{"compound": "Ba₂ZrPbO₆", "space_group": "No. 123", "system": "+3% axial strain in the [001] direction", "method": "GGA-PBEsol", "average volume per atom [Å³ per atom]": 15.4}
{"compound": "TiTa₂Co₉", "space_group": "No. 123", "system": "at a pressure of 5 GPa", "method": "GGA-PBEsol", "(V − V0)/V0 [%]": -1.815}
{"compound": "SrAgNiAs₂", "space_group": "No. 119", "system": "under biaxial strain of +2% in the (001) plane", "method": "SCAN", "N(E) within ~0.2 eV of EF [states/eV per atom]": 0.346}
{"compound": "ordered Ge₀.₅Sn₀.₅O₂", "space_group": "No. 65", "method": "GGA-PBEsol", "remark": "doubtful", "average electronic part of the relative permittivity": 4.664, "polarization-averaged long-wavelength refractive index": 2.160}
{"compound": "In₄TeSeS₂", "space_group": "No. 156", "system": "P3m1 ordering, 25% unlike pairs", "method": "PBE+D3(BJ)", "average volume per atom [Å³ per atom]": 29.3}
{"compound": "W₆ZnSiSe₆", "space_group": "No. 174", "method": "PET-OMAD-S (machine-learned potential)", "lowest zone-center optical phonon frequency (negative if imaginary) [cm-1]": -84.99}
{"compound": "ordered Cd₀.₇₅Zn₀.₂₅", "space_group": "No. 221", "method": "AM05", "average volume per atom [Å³ per atom]": 19.2}
{"compound": "Ru2MnO6", "space_group": "R-3m", "method": "r²SCAN", "net magnetic moment μ [μ_B/atom]": 0.18}
{"compound": "In2GaAlO6", "space_group": "Cm", "system": "+2.25% shear strain between [100] and [010]", "method": "GGA-PBEsol", "remark": "doubtful: the differences between the cells may be largely numerical noise or rounding", "electron band mass [m0]": 0.25}
{"compound": "TiTaGe2", "space_group": "Pmm2", "method": "PET-OMAD-S (machine-learned potential)", "lowest zone-center optical phonon frequency (negative if imaginary) [cm-1]": 87.61}
{"compound": "HfO2", "space_group": "P42/nmc", "method": "GGA-PBE", "calculated direct gap Eg,dir [eV]": 4.822, "measured": "HfO2 (monoclinic, P21/c): smallest direct gap 5.61 eV (powder, 300 K, diffuse reflectance)"}
{"compound": "VTa₂NbC₄", "space_group": "No. 25", "system": "-2.25% axial strain in the [100] direction", "method": "r²SCAN", "remark": "doubtful: the average over energy may be far from the value at the Fermi level itself, and can even change the other way", "N(E) within ~0.2 eV of EF [states/eV per atom]": 0.391}